PBE predicts that antimony substituting for tellurium in CdHg3Se2Te2 (No. 35) (1 in 8) has a unit cell dimension a of 9.097 Å, a lattice parameter b of 9.094 Å, a unit-cell parameter c of 6.480 Å, a ⟨d⟩ from the doped site to its 4 NNs of 2.767 Å and a relative change in mean atomic volume of -0.287 %.
PBEsol predicts that Ti5Al2C3 (R-3m) has a unit cell dimension a of 3.045 Å and a unit-cell parameter c of 48.21 Å. Experiment gives it a = 3.064, c = 48.23 Å (powder, X-ray diffraction).